First-principles data

DFT-PBEsol run on ZrO2 (P4_2/nmc, No. 137), -1% biaxial strain in the (001) plane finished: lattice constant a = 3.551 Å, lattice constant c = 5.199 Å, density = 6.242 g/cm³, mean distance to the nearest neighbour = 2.067 Å, shortest distance from O to its first shell of neighbours = 2.067 Å, longest distance from O to its first shell of neighbours = 2.067 Å [expt.: unstrained ZrO2 (P42/nmc): a = 3.599, c = 5.159 Å (powder X-ray diffraction); unstrained ZrO2 (tetragonal, P42/nmc): density 6.1 g/cm³ (theoretical density)]